First-principles data

CaO6ScSrTc [F-43m]
functional: MACE-MPA-0 (machine-learned potential)
remark: without LO-TO splitting
ω_max(Γ): 804 cm^-1

titanium niobium oxide TiNbO4 [Pmn2_1], (100) biaxial strain, ε = +1.2%
functional: PBEsol
longest O–neighbour distance in the first coordination sphere: 2.057 Å
εzz (z normal to the (100) plane): -0.878 %

HgAsNI2 [Amm2]
functional: rev-vdW-DF2
conduction-band effective mass: 0.79 m_e

yttrium indium aluminum nitride YInAlN3 [P2_1], +3.6% shear, axes [100] and [010]
functional: PBE
conduction-band effective mass: 0.39 m_e

LaH3O3 [P63], on the lattice of YH3O3
functional: PBEsol
remark: without LO-TO splitting
ω_max(Γ): 3422 cm^-1
experiment: unstrained LaH3O3 (hexagonal, P63/m): highest zone-centre phonon = 3616 cm⁻¹ (powder, FT-IR)

anatase-type ZrO2 [I41/amd]
functional: rigid-ion Morse (force field)
remark: doubtful
ΔE relative to P42/nmc: 30.47 meV/atom

copper indium diselenide (CuInSe2) [P6_3/mmc]
functional: SevenNet-0 (machine-learned potential)
formation enthalpy: -0.26 eV per atom
experiment: CuInSe2 (I-42d): formation enthalpy = -200 kJ/mol

hafnium vanadium titanium oxide HfVTi2O8 [Pmm2]
functional: r2SCAN
remark: doubtful
c-axis lattice parameter: 10.38 Å

AsGaInN [P3m1], under biaxial strain of +1% in the (11-20) plane, other dimensions fixed
functional: r2SCAN
density of electronic states g(E) within roughly 0.2 eV on either side of the Fermi level: 0.086 states/eV per atom
E_strain: 2.537 meV/atom
mean in-plane stress (negative in compression): 2.169 GPa

mercury sulfide (HgS) [P3_221]
functional: PBE
remark: without LO-TO splitting
ω_max(Γ): 339 cm^-1
experiment: highest zone-centre phonon = 347.6 cm⁻¹ (cinnabar, powder, Raman spectroscopy)

copper manganese gallium selenide Cu2MnGaSe4 [I-4], (001) biaxial strain, ε = -1.6%
functional: PBE
density of electronic states g(E) within roughly 0.2 eV on either side of the Fermi level: 0.330 states/eV per atom
spin polarization ratio near the Fermi energy: 99.45 %
maximum local spin moment: 3.912 μB
E_strain: 2.120 meV/atom
mean in-plane stress (negative in compression): -0.956 GPa

Al3AsSb2 [P3m1]
functional: PBEsol
remark: doubtful: the gap is so narrow that the bands may be inverted
conduction-band effective mass: 0.07 m_e

sodium copper oxide NaCuO [I4/mmm]
functional: HSE06+D3(BJ)
theoretical energy gap: 2.63 eV

niobium tungsten oxide NbWO4 [Cmmm]
functional: PET-OMAD-S (machine-learned potential)
mean atomic volume: 11.3 Å^3/atom

Ce-Mg compound CeMg [Pm-3m], under uniaxial strain of +2.4% in the [001] direction
functional: PBEsol
Fermi-surface average of vF: 0.917 10⁵ m/s
E_strain: 0.824 meV/atom
uniaxial stress σ (positive in tension): 0.361 GPa

rhombohedral perovskite cesium germanium bromide
functional: PBE+D3
mean atomic volume: 35.8 Å^3/atom

Mo-Cu-Al compound MoCu2Al [F-43m], lattice fixed to that of NiCu2Al
functional: RPBE
density of electronic states g(E) within roughly 0.2 eV on either side of the Fermi level: 0.874 states/eV per atom
Fermi-surface average of vF: 2.637 10⁵ m/s
spin polarization ratio near the Fermi energy: 11.77 %

zinc-blende InAs [F-43m], -1% uniaxial strain along [001]
functional: PBEsol
density: 5.601 g/cc
mean nearest-neighbour distance: 2.634 Å
smallest first-neighbour distance of arsenic: 2.634 Å
longest As–neighbour distance in the first coordination sphere: 2.634 Å
strain averaged over the two transverse directions: 0.375 %
experiment: unstrained InAs (F-43m): density = 5.67 g/cm³

BaCaV2O6 [P-6m2]
functional: LDA
remark: doubtful
density of electronic states g(E) within roughly 0.2 eV on either side of the Fermi level: 0.475 states/eV per atom
spin polarization ratio near the Fermi energy: 73.76 %

Cd2S3SeZn2 [P3m1], (0001) biaxial strain, ε = -3%
functional: PET-OMAD-S (machine-learned potential)
mean atomic volume: 21.8 Å^3/atom

manganese phosphorus trisulfide (MnPS3) [C2/m], under biaxial strain of +2.4% in the (001) plane, other dimensions fixed
functional: PBE
maximum local spin moment: 4.128 μB
experiment: unstrained MnPS3 (C2/m): ordered moment = 4.43 μB (for Mn, by neutron diffraction)

O4SiSn [I-4], (110) biaxial strain, ε = +1%
functional: PET-OMAD-S (machine-learned potential)
mean atomic volume: 18.0 Å^3/atom

zirconium indium boride Zr2InB [P6_3/mmc], +4.5% shear, axes [11-20] and [1-100]
functional: r2SCAN
mean nearest-neighbour distance: 2.576 Å
smallest first-neighbour distance of boron: 2.360 Å
longest B–neighbour distance in the first coordination sphere: 2.401 Å

B2PAs [Pm]
functional: HSE06@PBE
theoretical direct band gap: 1.964 eV